Simulation summary

Formula & Space group & System & Functional & Remark & Calculated lowest direct band-gap energy E$_{dir}$ [eV] & observed \\
\hline
rhombohedral WSTe & R3m & - & DD-RSH-CAM & - & 1.941 & - \\
1T-tin disulfide & - & uniaxial strain ∥ [11-20]: +0.8% & HSE06+D3(BJ) & - & 2.760 & unstrained SnS2 (CdI2 type (C6), P-3m1): smallest direct gap = 2.88 eV (direct transition, optical absorption) \\
monoclinic Sr$_{2}$YAgSe$_{4}$ & P2/m & P = 2 GPa & vdW-DF-cx & - & 1.149 & - \\
rhombohedral BaSb$_{2}$As$_{2}$O$_{11}$ & R-3m & - & HSE06 & doubtful: two programs disagree under PBEsol & 3.043 & - \\
orthorhombic ordered Zr$_{0.25}$Ti$_{0.25}$Hf$_{0.5}$O$_{2}$ & C222 & lattice parameters set to ZrTiGe$_{2}$O$_{8}$ values & r²SCANh & - & 4.781 & - \\
tetragonal thallium lead iodide & I4/mcm & - & r²SCAN+rVV10 & - & 1.909 & TlPbI3 (Cmcm): band gap = 2.17 eV (single crystal, UV-vis-IR absorption spectroscopy) \\
monoclinic RbC$_{2}$N$_{2}$Br & C2/m & (001) biaxial strain, ε = -1.5% & WC & - & 5.403 & - \\
BaSrScNbO6 & Cm & +0.5% biaxial strain in the (001) plane & HSE06 & - & 4.364 & - \\
orthorhombic LiTiNO & Pmmn & - & DD-PBE0 & - & 1.885 & - \\
AlSiS & R-3m & +1.5% biaxial strain in the (0001) plane & DD-PBE0 & - & 2.214 & - \\
β-molybdenum disilicide & - & (10-10) biaxial strain, ε = +2.4% & BEEF-vdW & doubtful: the gap is so narrow that the bands may be crossed or inverted & 0.539 & - \\
cubic NaRhO$_{2}$ & Fd-3m & - & HSE06 & - & 3.345 & NaRhO2 (R-3m): band gap = 1.8 eV (298 K, UV-vis diffuse reflectance) \\
tetragonal aluminum monoxycarbide & I-42d & - & mBEEF & - & 2.916 & - \\
BaAu2SiTe3Se & P1 & +0.8% uniaxial strain along [100] & evGW0@r²SCAN & - & 1.695 & - \\
tetragonal Mg$_{2}$ZnN$_{2}$ & I4/mmm & uniaxial strain ∥ [100]: +1% & PBEsol & - & 0.422 & - \\
tetragonal Ba$_{2}$AgPO$_{6}$ & I4/m & - & HSE06 & - & 1.434 & - \\
orthorhombic HgBe$_{3}$S$_{2}$Se$_{2}$ & Pmm2 & (001) biaxial strain, ε = +0.8% & HISS & - & 2.845 & - \\
monoclinic SrSnS$_{2}$ & Cm & - & LDA & - & 0.509 & - \\
rhombohedral Pb$_{3}$CdSnS$_{5}$ & R3m & - & HSE06 & - & 0.769 & - \\
rhombohedral InB$_{4}$NAs$_{4}$ & R3m & - & HSE06 & - & 0.999 & - \\
rhombohedral ordered In$_{0.75}$Ga$_{0.25}$Se$_{0.75}$S$_{0.25}$ & R3m & P = 1 GPa & B3PW91 & - & 1.482 & - \\
K2NiF4-type rubidium tetrafluorozincate & - & - & PBE0 & - & 8.565 & - \\
MgZnI2 & P63/mmc & on the lattice of MgHgI2 & HSE06 & - & 2.845 & - \\
Na2HOCl & P21/m & - & r²SCAN+D3(BJ)-ATM & - & 4.768 & - \\
trigonal Sc$_{2}$InAl$_{3}$N$_{6}$ & P-3m1 & - & HSE06 & - & 3.212 & - \\
orthorhombic LaMoN$_{3}$ & Cmcm & - & mBEEF & - & 1.426 & - \\
tetragonal BeZnTe$_{2}$ & I-42d & - & evGW@r²SCAN & - & 3.086 & - \\
rhombohedral H$_{3}$OCl & R3m & - & HSE06+D3 & - & 6.854 & - \\
rhombohedral Pb$_{3}$SnO$_{6}$ & R-3 & uniaxial strain ∥ [11-20]: +2% & HSE06 & - & 2.399 & - \\
Li2O & P42/mnm & +2% biaxial strain in the (001) plane & HSE06 & - & 4.877 & - \\
gamma-Si3N4 & Fd-3m & +4.5% uniaxial strain along [111] & LDA & - & 2.840 & unstrained Si3N4 (c (cubic), Fd-3m): band gap = 4.8 eV \\
orthorhombic PbHgS$_{2}$ & Pmc2$_{1}$ & - & r2SCAN & - & 1.608 & - \\